C18H16BrS8 (P-1): theory against experiment

Volume. Calculations give 11.75 Å³/atom with r2SCAN+rVV10. In the lab it is 12.35 Å³/atom (293 K, diffraction).